Computed values

Formula, Space group, Case, Theory, Remark, Result, experimental value
AlSb, -, "(110) facet, 8.8-Å-thick slab", LAK, doubtful: it includes the strain energy of another functional's geometry, surface energy 0.7 J/m2, -
GeSi₂, "P3m1, trigonal", "(112̄0) facet, 7.9-Å-thick slab passivated with hydrogen", DFT (PBEsol), -, electron affinity 3.4 eV, -
L10 ZnPt, -, "(110) facet, 6.1-Å-thick slab", DFT (PBE), -, work function 4.7 eV, -
ε-FeSi, "P2₁3, cubic", "(001) facet, 6.6-Å-thick slab", optB86b-vdW, doubtful, theoretical band gap 0.0 eV, "bulk FeSi (ε, B20, P213): band gap 0.06 eV"
MoSiC₂, "P3m1, trigonal", "(112̄0) facet, 9.3-Å-thick slab", r2SCAN+rVV10, doubtful: it includes the strain energy of another functional's geometry, surface energy 2.3 J/m2, -
Si₂GeSn, "R3m, rhombohedral", -, revPBE, doubtful: it includes the strain energy of another functional's geometry, energy of formation 0.1 eV/atom, -
Pd, -, "(001) film, about 14 Å thick, with Cu for the outermost Pd", DFT (PBE), -, spin polarisation near the Fermi level -25.52 %, -
Ge3Si, P63mc, "(10-10) surface, 6.9 Å film, hydrogen-capped", HSE06@PBE, -, ionization energy 4.9 eV, -
RuNiSi₄, "P4/mmm, tetragonal", -, r2SCAN meta-GGA, doubtful: it includes the strain energy of another functional's geometry, energy of mixing from NiSi2 and RuSi2 in the Fm-3m structure -62.57 meV/atom, -
Ta₂O₅, "Cmmm, orthorhombic", "Mo_{Ta} center, 1 out of 8", r2SCAN meta-GGA, -, net spin moment of the cell 1 μB, -
AlGa₂PAs₂, "P3m1, trigonal", "(112̄0) facet, 8.0-Å-thick slab", SCAN, -, ionization energy 5.5 eV, -
Al₄AsP₃, "P4̄3m, cubic", -, MACE-MPA-0 (machine-learned potential), -, volume 21 Å³/atom, -
SrCa5, C2/m, "(100) surface, 9.7 Å film", DFT (PBE), -, mean distance to the nearest neighbour 3.859 Å; distance between the film's outermost nuclei 6.654 Å; shortest distance between two atoms 3.802 Å, -
AlScO₃, "R3c, rhombohedral", -, r2SCAN+rVV10, -, mean electron mass 3.18 m_e, -
La₂Be₃As₄, "P6̄m2, hexagonal", -, DFT (PBEsol), -, energy of formation -0.5 eV/atom, -
CoLiO4, Cmmm, -, DFT (PBEsol), -, density of states within about 0.4 eV of the Fermi level 0.983 states/eV per atom; spin polarisation near the Fermi level 14.84 %; largest spin moment on one atom 0.293 μB, -
monoclinic TaLaO₄, "P2₁/c, monoclinic", -, HSE03, -, theoretical widest gap near the Fermi level 4.692 eV; theoretical gap between filled and empty levels 4.692 eV, -
CuK₅Sb₂, "R3̄m, rhombohedral", "Ge_{Sb} center, +1.2% biaxial strain in the (0001) plane (indexed on the ordered cell), 1 in 8", DFT (PBEsol), -, lattice constant a 5.961 Å; lattice constant c 27.74 Å; mean distance from the doped site to its nearest neighbour 2.300 Å; change in volume per atom -0.194 %, -
La4MnFeCo2Si4, I-42m, -, PET-OMat-S (machine-learned potential), -, shear modulus (Hill average) 36.88 GPa; Young's modulus (Hill average) 75.80 GPa; highest zone-centre vibration of the computed cell 376.0 cm⁻¹; energy of mixing from La2MnCoSi2 and La2FeCoSi2 in the P-4m2 structure 0.466 meV/atom, -
GaBi, -, "(110) film, about 9 Å thick, with Sb for the outermost Bi", DFT (PBE), -, electron affinity 3.9 eV, -
Ga₂CuAgO₄, "P6̄m2, hexagonal", "(112̄0) facet, 4.5-Å-thick slab", DFT (PBEsol), -, mean distance to the nearest neighbour 1.870 Å; distance between the film's outermost nuclei 3.078 Å; shortest distance between two atoms 1.805 Å, -
1T-HfSe₂, "P3̄m1, trigonal", "atomically thin sheet, N = 2 layers", r2SCAN+rVV10, -, ionization energy 5.9 eV, -
orthorhombic MgGeN₂, -, "(100) facet, 13.7-Å-thick slab", DFT-LDA, -, theoretical smallest direct gap 1.523 eV, "MgGeN2 (Pna21): band gap 4.28 eV (film, optical transmittance)"
Be₃B₂O₆, "P4₂/mnm, tetragonal", -, PW91, -, theoretical band gap 7.5 eV, -
NbN, "I4₁md, tetragonal", "Hf_{Nb} center, 1 out of 18", LAK, -, theoretical widest gap near the Fermi level 0.658 eV; theoretical gap between filled and empty levels 0.000 eV, "undoped NbN (Fm-3m): band gap 0 eV (a metal, no gap)"
Cs₃P₂Br₄Cl₅, "P1, triclinic", -, r2SCAN meta-GGA, -, volume 32 Å³/atom, -
PdTiSi₂, "Pmc2₁, orthorhombic", -, PET-OMAD-S (machine-learned potential), -, volume 14 Å³/atom, -
Ti, "Fm3̄m, cubic", "(110) facet, 10.0-Å-thick slab", DFT (PBEsol), -, mean distance to the nearest neighbour 2.770 Å; distance between the film's outermost nuclei 8.343 Å; shortest distance between two atoms 2.729 Å, -
alpha-As, -, "atomically thin sheet, thickness 1 layer", HSE06 hybrid DFT, -, theoretical smallest direct gap 2.827 eV, "bulk As (black arsenic, Cmce): band gap 0.3 eV (direct, bulk)"
ZrHfSe₄, "R3̄m, rhombohedral", "(112̄0) facet, 9.9-Å-thick slab", DFT (PBE), -, theoretical band gap 0.0 eV, -
CuCsO, "Cmcm, orthorhombic", "(100) facet, 5.9-Å-thick slab", DFT (PBEsol), -, mean distance to the nearest neighbour 2.161 Å; distance between the film's outermost nuclei 3.326 Å; shortest distance between two atoms 1.832 Å, -
TiHfN₂, "P6̄m2, hexagonal", -, DFT (PBEsol), -, elastic Debye temperature 601.1 K, -